{"formula": "tetragonal SeMoO6", "sg": "#123", "xc": "DFT (LDA)", "computed bandgap energy [eV]": 0.0}
{"formula": "hexagonal WO3", "sg": "P6/mmm", "xc": "DFT-PBEsol", "G_VRH [GPa]": 116.3, "VRH Young's modulus [GPa]": 288.6, "energy relative to the P4/nmm phase [meV per atom]": 17.18, "ν_VRH": 0.241, "longitudinal acoustic velocity (polycrystalline average) [km/s]": 7.306}
{"formula": "hexagonal K3P", "sg": "#194", "xc": "PBE0", "computed bandgap energy [eV]": 1.5}
{"formula": "tetragonal CdSn2O3", "sg": "#129", "case": "lattice parameters set to Sn2ZnO3 values", "xc": "r2SCAN+rVV10", "computed bandgap energy [eV]": 0.0}
{"formula": "GeSb2SeTe3", "case": "freestanding sheet, uniaxial strain of +2.4% in the sheet plane, transverse to the shortest primitive vector", "xc": "PBE0@PBE", "remark": "doubtful", "ionization potential (IP) [eV]": 6.2}
{"formula": "tetragonal Al3Zr", "case": "biaxially strained by +1.5% in the (001) plane", "xc": "PET-MAD-S 1.6 (machine-learned potential)", "strain energy [meV per atom]": 4.858, "average of the two in-plane principal stresses (tension taken as positive) [GPa]": 3.113}
{"formula": "monoclinic SnCuBi2", "sg": "#6", "case": "lattice parameters set to In2CuSn values", "xc": "DFT-PBEsol", "mean NN distance [Å]": 2.890, "Bi-site bond distance averaged over the first neighbor shell [Å]": 3.265}
{"formula": "orthorhombic BiSbTe3", "sg": "#26", "xc": "PET-OMAD-S+D3(BJ) (machine-learned potential)", "volume [Å³/atom]": 30}
{"formula": "glaserite-type NaK3Se2O8", "sg": "#164", "case": "+1.5% strain applied along the [1-100] axis", "experiment": "unstrained NaK3Se2O8 (P-3m1): volume = 16.29 Å³/atom (diffraction)", "xc": "DFT-PBEsol", "volume [Å³/atom]": 16}
{"formula": "rhombohedral Ga5PbP4", "sg": "#160", "xc": "r2SCAN+rVV10", "density of states within about 0.2 eV of the Fermi energy [states/eV per atom]": 0.088}
{"formula": "tetragonal LiAuSe", "sg": "#123", "xc": "DFT-PBEsol", "ΔE_f [eV/atom]": -0.3}
{"formula": "monoclinic AlCuK4F8", "sg": "#12", "case": "biaxially strained by -3% in the (001) plane", "xc": "DFT-PBEsol", "average of the two in-plane principal stresses (tension taken as positive) [GPa]": -3.156}